DFT results

## Si2P2Se (space group Cc)
r2SCAN meta-GGA results
cell volume per atom: 21.0 Å3/atom

## hexagonal calcium lanthanum nitride (Ca₂LaN₂) (space group P6₃/mmc)
r2SCAN+rVV10 results
cell volume per atom: 22.2 Å3/atom

## hexagonal gadolinium platinum arsenide (Gd₂PtAs₂) (space group P6₃/mmc)
r2SCAN meta-GGA results
cell volume per atom: 22.8 Å3/atom

## Gd3ScS6 (space group P21/m)
DFT (PBE) results
cell volume per atom: 21.2 Å3/atom

## orthorhombic lithium iron oxide (Li₂FeO₃) (space group Cmc2₁)
r2SCAN+U results
cell volume per atom: 10.5 Å3/atom

## CsPb2InO6 (space group Immm)
r2SCAN+rVV10 results
cell volume per atom: 18.1 Å3/atom

## spinel MnCr2S4 (space group Fd-3m)
HSE06 hybrid DFT results
cell volume per atom: 18.7 Å3/atom
measured: volume = 18.45 Å³/atom (diffraction)

## cubic RbKSiF₆ (space group F4̄3m)
r2SCAN meta-GGA results
cell volume per atom: 15.5 Å3/atom

## YSeCl (space group Pnma)
r2SCAN+D3 results
cell volume per atom: 22.0 Å3/atom

## tetragonal lutetium uranium oxide (LuUO₄) (space group P4/mbm)
r2SCAN meta-GGA results
cell volume per atom: 12.5 Å3/atom

## trigonal lithium yttrium telluride (LiYTe₂) (space group P3̄m1)
r2SCAN+rVV10 results
cell volume per atom: 28.5 Å3/atom

## GaCrSe2 (space group R-3m)
r2SCAN meta-GGA results
cell volume per atom: 20.6 Å3/atom

## double perovskite Bi₂NiMnO₆ (space group P2₁/c)
r2SCAN+U results
cell volume per atom: 11.6 Å3/atom

## hexagonal thallium vanadium fluoride (TlVF₃) (space group P6₃/mmc)
r2SCAN+rVV10 results
cell volume per atom: 15.6 Å3/atom

## rhombohedral ordered Bi₂Te₁.₅Se₁.₅ (space group R3̄m)
r2SCAN+rVV10 results
cell volume per atom: 32.1 Å3/atom

## hexagonal potassium copper telluride (KCuTe) (space group P6₃/mmc)
r2SCAN+rVV10 results
cell volume per atom: 27.9 Å3/atom
measured: volume = 28.57 Å³/atom (diffraction)

## tetragonal nickel palladium sulfide (Ni₃PdS₄) (space group P4₂/m)
DFT (PBE) results
cell volume per atom: 15.4 Å3/atom

## monoclinic AgAuBr₂Cl₂ (space group C2/c)
rev-vdW-DF2 results
cell volume per atom: 26.1 Å3/atom

## orthorhombic Li₂SiAs₂ (space group P2₁2₁2₁)
r2SCAN meta-GGA results
cell volume per atom: 19.2 Å3/atom

## orthorhombic manganese fluoride (MnF₂) (space group Pnma)
r2SCAN+U results
cell volume per atom: 11.8 Å3/atom
measured: MnF2 (P42/mnm): volume = 13.10 Å³/atom (diffraction)

## NaLiMg2F6 (space group Pmc21)
r2SCAN meta-GGA results
cell volume per atom: 10.8 Å3/atom

## Li2Pd2PtS4 (space group C2/m)
r2SCAN+rVV10 results
cell volume per atom: 16.8 Å3/atom

## YTa2C2 (space group R-3m)
DFT (PBE) results
cell volume per atom: 14.7 Å3/atom

## tetragonal intermetallic SrPdPb₂Bi (space group I4mm)
r2SCAN meta-GGA results
cell volume per atom: 29.8 Å3/atom